- GaIn$_{3}$S$_{4}$, 2D sheet, under an in-plane biaxial strain of +0.5%: DFT-r2SCAN calculated direct gap E$_{g}$,dir 2.452 eV
- monoclinic TiZrHf$_{2}$S$_{8}$ in P2/m, +4.5% [010] uniaxial strain, lateral dimensions fixed: PBE+D3(BJ) calculated direct gap E$_{g}$,dir 0.490 eV
- tetragonal SnBaCs$_{2}$I$_{6}$ in P4/m, constrained to the Cs$_{2}$PbSnI$_{6}$ lattice: HSE06@PBE calculated direct gap E$_{g}$,dir 2.059 eV
- Bi2S3 in Pnma, +1% uniaxial strain along [010]: DFT-HSE06 calculated direct gap E$_{g}$,dir 1.842 eV; vs experiment: Bi2S3 (Pnma): smallest direct gap 1.7 eV (electrodeposited film)
- SnO2 in P3121: vdW-DF2 calculated direct gap E$_{g}$,dir 1.835 eV; vs experiment: SnO2 (tetragonal, P42/mnm): band gap 3.6 eV
- cubic K$_{2}$SeBr$_{6}$ in Fm$\bar{3}$m: GLLB-SC calculated direct gap E$_{g}$,dir 3.254 eV
- Sn2GeSi in R3m, at 0.5 GPa: PBEsol0 calculated direct gap E$_{g}$,dir 1.098 eV
- orthorhombic NbTaO$_{5}$ in Pmn2$_{1}$, +2.4% equibiaxial strain in (001): HSE06@PBE calculated direct gap E$_{g}$,dir 4.909 eV
- monoclinic ZrI$_{4}$ in P2/c, +2.4% [100] uniaxial strain, lateral dimensions fixed: DFT-HSE06 calculated direct gap E$_{g}$,dir 2.660 eV
- tetragonal MgCaNH in I4$_{1}$md, +0.75% equibiaxial strain in (100): r²SCAN0 calculated direct gap E$_{g}$,dir 3.750 eV
- tetragonal Sn$_{2}$GeSiO$_{8}$ in I$\bar{4}$, +1.5% equibiaxial strain in (100): DFT-HSE06 calculated direct gap E$_{g}$,dir 3.227 eV
- hexagonal HfSiC$_{2}$ in P6$_{3}$mc, +1.5% biaxial strain parallel to (10$\bar{1}$0), zero out-of-plane strain: HSE06@PBE calculated direct gap E$_{g}$,dir 1.792 eV
- calcite-type GaBO$_{3}$ in R$\bar{3}$c, +3% equibiaxial strain in (10$\bar{1}$0): mBJ calculated direct gap E$_{g}$,dir 5.867 eV
- tetragonal YSi$_{2}$TaO$_{8}$ in I$\bar{4}$m2, [001], [110] shear strain component = +1.5%: HSE06@PBE calculated direct gap E$_{g}$,dir 5.708 eV
- monoclinic GaIn$_{3}$Sc$_{2}$N$_{6}$ in Cm, +2.4% biaxial strain parallel to (001), zero out-of-plane strain: DFT (LDA) calculated direct gap E$_{g}$,dir 1.036 eV
- ZrTiO4 in P21/m: DFT-PBEsol calculated direct gap E$_{g}$,dir 2.792 eV; vs experiment: ZrTiO4 (alloy, Pbcn): band gap 3.65 eV (diffuse reflectance at room temperature)
- tetragonal ScYN$_{2}$ in P4/mmm: LAK calculated direct gap E$_{g}$,dir 0.672 eV
- rhombohedral Ga$_{5}$P$_{3}$As$_{2}$ in R3m, constrained to the Al$_{5}$P$_{3}$As$_{2}$ lattice: r²SCAN0+D4 calculated direct gap E$_{g}$,dir 2.688 eV; vs experiment: GaP0.6As0.4 (alloy, F-43m): smallest direct gap 2.16 eV (polycrystal, 1e+17 carriers per cm³, 300 K, electroreflectance)
- tetragonal ZnCdSe$_{2}$ in P$\bar{4}$m2, constrained to the CdZnS$_{2}$ lattice: DFT-HSE06 calculated direct gap E$_{g}$,dir 2.182 eV; vs experiment: unstrained ZnCdSe2 (alloy, F-43m): band gap 2.1 eV (experimental value quoted from Adachi's 2009 compilation)
- cubic Ag$_{2}$O in Pn$\bar{3}$m, -1% equibiaxial strain in (001): DFT-HSE06 calculated direct gap E$_{g}$,dir 1.211 eV; vs experiment: unstrained Ag2O (Pn-3m): band gap 1.4 eV (direct, approximate)
- orthorhombic SnSr$_{2}$S$_{4}$ in Ama2, +2% [100] uniaxial strain, lateral dimensions fixed: HSE06@PBE calculated direct gap E$_{g}$,dir 3.511 eV
- cubic SrF2 in Fm-3m, +1% biaxial strain in the (110) plane, other dimensions held: HSEsol calculated direct gap E$_{g}$,dir 8.963 eV
- tetragonal Sn$_{2}$SrPbO$_{6}$ in I$\bar{4}$2m: PBE0 calculated direct gap E$_{g}$,dir 3.908 eV
- YPb2TaO6 in P4/mmm: HSE06@PBE calculated direct gap E$_{g}$,dir 3.221 eV
- rhombohedral Al$_{2}$CS in R3m: HSE06@PBE calculated direct gap E$_{g}$,dir 2.768 eV
- tetragonal SnS$_{2}$ in I$\bar{4}$2d: HSE06@PBE calculated direct gap E$_{g}$,dir 2.580 eV; vs experiment: SnS2 (CdI2 type, P-3m1): smallest direct gap 2.88 eV (single crystal, forbidden direct transitions, optical absorption)
- monoclinic KH$_{2}$PO$_{3}$S in Cm, +1% equibiaxial strain in (010): GW (G₀W₀@PBE) calculated direct gap E$_{g}$,dir 7.387 eV
- orthorhombic Pb$_{3}$F$_{5}$Cl in Cmc2$_{1}$, at 4.5 gigapascals: PBE0@PBE calculated direct gap E$_{g}$,dir 5.859 eV
- calcite-type ScBO$_{3}$ in R$\bar{3}$c: DFT (LDA) calculated direct gap E$_{g}$,dir 4.168 eV
- hexagonal GaInS$_{2}$ in P6$_{3}$mc, constrained to the InGaSe$_{2}$ lattice: PBE+D3(BJ) calculated direct gap E$_{g}$,dir 0.559 eV
- stibnite (Sb$_{2}$S$_{3}$) in Pnma, constrained to the Sb$_{2}$Se$_{3}$ lattice: r²SCAN+D3(BJ) calculated direct gap E$_{g}$,dir 1.503 eV; vs experiment: unstrained Sb2S3 (Pnma): smallest direct gap 1.72 eV (single crystal, optical absorption)
- InGa5N6 in P3m1, +1.5% biaxial strain in the (0001) plane: HSE06@PBE calculated direct gap E$_{g}$,dir 1.924 eV